First-principles data

- famatinite-type Cu₃AsSe₄, uniaxial strain ε = +0.75% along [001]: DFT (PBEsol) a 5.523 Å, length of lattice vector c 11.06 Å, density 5.723 g/cc, avg. NN distance r_NN 2.377 Å, d_min(Se–first shell) 2.361 Å, longest Se bond length in the first coordination shell 2.473 Å [experiment: unstrained Cu3AsSe4 (I-42m): a = 5.57, c = 10.957 Å (298 K), density 5.61 g/cm³]
- 1T-PtSe₂, uniaxial strain ε = +2.4% along [11̄00]: PBE+D3(BJ) a 3.835 Å, length of lattice vector c 4.759 Å, density 9.828 g/cc, avg. NN distance r_NN 2.527 Å, d_min(Se–first shell) 2.527 Å, longest Se bond length in the first coordination shell 2.547 Å [experiment: unstrained PtSe2 (CdI2 type (C6), P-3m1): a = 3.72, c = 5.06 Å; unstrained PtSe2 (P-3m1): density 9.53 g/cm³]
- MnP-type NiSi, uniaxial strain ε = -0.5% along [010]: DFT (PBE) a 5.207 Å, lattice parameter b 3.324 Å, length of lattice vector c 5.643 Å, density 5.901 g/cc, avg. NN distance r_NN 2.288 Å, d_min(Ni–first shell) 2.288 Å [experiment: NiSi (Pnma): a = 5.175, b = 3.332, c = 5.609 Å (diffraction, on the paper's own axes); unstrained NiSi (B31 (MnP type), Pnma): density 5.86 g/cm³]
- merenskyite (PdTe₂), P = 6 GPa: DFT (PBE) a 4.014 Å, length of lattice vector c 4.960 Å, density 8.675 g/cc, avg. NN distance r_NN 2.691 Å, d_min(Pd–first shell) 2.691 Å, longest Pd bond length in the first coordination shell 2.691 Å [experiment: PdTe2 (CdI2 type, P-3m1) at ambient pressure: density 8.29 g/cm³ (polycrystal); PdTe2 (merenskyite, P-3m1) at ambient pressure: a = 4.037, c = 5.132 Å]
- B12PbSn (P4/mmm), at 12 GPa: DFT (PBE) a 4.115 Å, length of lattice vector c 8.229 Å, density 5.431 g/cc, avg. NN distance r_NN 1.853 Å, d_min(B–first shell) 1.651 Å, longest B bond length in the first coordination shell 1.740 Å
- NbZr₃O₈ (R3̄m, No. 166), P = 2.5 GPa: DFT (PBEsol) a 3.554 Å, length of lattice vector c 34.74 Å, density 6.483 g/cc, avg. NN distance r_NN 2.160 Å, d_min(Zr–first shell) 2.180 Å, longest Zr bond length in the first coordination shell 2.206 Å
- Eu₃Rh₄Si₁₆ (I4/mmm, No. 139): PBE+U a 6.138 Å, length of lattice vector c 22.03 Å
- Ta6NbC7 (R-3m), +2% biaxial strain in the (0001) plane: DFT (PBEsol) a 3.206 Å, length of lattice vector c 53.10 Å, density 13.31 g/cc, avg. NN distance r_NN 2.238 Å, d_min(Ta–first shell) 2.230 Å, longest Ta bond length in the first coordination shell 2.245 Å
- Sr₂FeBiO₆ (Fm3̄m, No. 225): DFT (PBEsol) (remark: not the ground state) a 8.113 Å, density 6.667 g/cc, avg. NN distance r_NN 2.100 Å
- Ho2Fe7Ag4In12 (Cmmm): DFT (PBE) a 12.41 Å, lattice parameter b 18.90 Å, length of lattice vector c 4.406 Å
- Si₂GeO₆ (C222, No. 21): r2SCAN meta-GGA a 5.120 Å, lattice parameter b 9.024 Å, length of lattice vector c 5.658 Å, density 2.856 g/cc, avg. NN distance r_NN 1.623 Å, d_min(Si–first shell) 1.607 Å
- NiHfO₃ (R3̄, No. 148), FM: DFT (PBE) a 5.331 Å, length of lattice vector c 13.95 Å, density 8.273 g/cc, avg. NN distance r_NN 2.047 Å
- Sn₄S₅Se₃ (Cm, No. 8), -0.8% (001) biaxial strain: DFT (PBEsol) a 12.74 Å, lattice parameter b 7.362 Å, length of lattice vector c 7.471 Å, density 5.020 g/cc, avg. NN distance r_NN 2.602 Å, d_min(Sn–first shell) 2.563 Å
- PbTiS₃ (Pm3̄m, No. 221), P = 1.5 GPa: r2SCAN meta-GGA a 4.732 Å, density 5.503 g/cc, avg. NN distance r_NN 2.562 Å, d_min(Pb–first shell) 3.346 Å, longest Pb bond length in the first coordination shell 3.346 Å, dilatation ΔV/V -1.700 % [experiment: PbTiS3 (tetragonal) at ambient pressure: density 5.74 g/cm³ (calculated from X-ray cell)]
- MgS (P6₃mc, No. 186): DFT (PBEsol) a 4.001 Å, length of lattice vector c 26.01 Å, density 2.076 g/cc, avg. NN distance r_NN 2.445 Å, d_min(Mg–first shell) 2.442 Å, longest Mg bond length in the first coordination shell 2.450 Å [experiment: MgS (cubic, Fm-3m): density 2.68 g/cm³ (theoretical density)]
- SnGe2SeTe2 (Imm2): DFT (PBE) a 4.217 Å, lattice parameter b 6.083 Å, length of lattice vector c 13.27 Å, density 5.835 g/cc, avg. NN distance r_NN 2.830 Å, d_min(Ge–first shell) 2.820 Å
- HfZrN₂ (P4/nmm, No. 129): DFT (PBEsol) a 3.195 Å, length of lattice vector c 18.13 Å, density 10.69 g/cc, avg. NN distance r_NN 2.245 Å, d_min(Zr–first shell) 2.259 Å, longest Zr bond length in the first coordination shell 2.306 Å
- Zr₂VRu₃Si₃ (Amm2, No. 38): DFT (PBE) a 3.664 Å, lattice parameter b 11.22 Å, length of lattice vector c 6.680 Å, density 7.510 g/cc, avg. NN distance r_NN 2.529 Å, d_min(V–first shell) 2.579 Å
- CoNi2Al3 (P4/mmm), -1% biaxial strain in the (001) plane: DFT (PBEsol) a 2.829 Å, length of lattice vector c 17.39 Å, density 6.140 g/cc, avg. NN distance r_NN 2.466 Å, d_min(Al–first shell) 2.457 Å, longest Al bond length in the first coordination shell 2.928 Å
- ZrNbN2 (I41/amd), +2% biaxial strain in the (001) plane: DFT-LDA a 4.534 Å, length of lattice vector c 8.807 Å, density 7.783 g/cc, avg. NN distance r_NN 2.194 Å, d_min(Nb–first shell) 2.185 Å, longest Nb bond length in the first coordination shell 2.267 Å
- Mo2SSe3 (Imm2), -1% biaxial strain in the (010) plane: r²SCAN+D3(BJ) a 3.237 Å, lattice parameter b 25.83 Å, length of lattice vector c 5.606 Å, density 6.531 g/cc, avg. NN distance r_NN 2.477 Å, d_min(S–first shell) 2.398 Å
- Cu₇Zn (P2/m, No. 10), +0.8% (001) biaxial strain: DFT (PBE) a 4.502 Å, lattice parameter b 2.623 Å, length of lattice vector c 8.528 Å, density 8.553 g/cc, avg. NN distance r_NN 2.572 Å, d_min(Cu–first shell) 2.560 Å
- Na₈Cu₃Mn₂O₁₀ (Cm, No. 8): PBE+U a 8.214 Å, lattice parameter b 14.30 Å, length of lattice vector c 5.846 Å, conventional-cell β 110.9 degrees
- RuCuAl (F4̄3m, No. 216), +1.5% (111) biaxial strain: DFT (PBE) a 5.689 Å, density 6.920 g/cc, avg. NN distance r_NN 2.447 Å, d_min(Ru–first shell) 2.448 Å, longest Ru bond length in the first coordination shell 2.469 Å, out-of-plane strain normal to (111) -2.424 %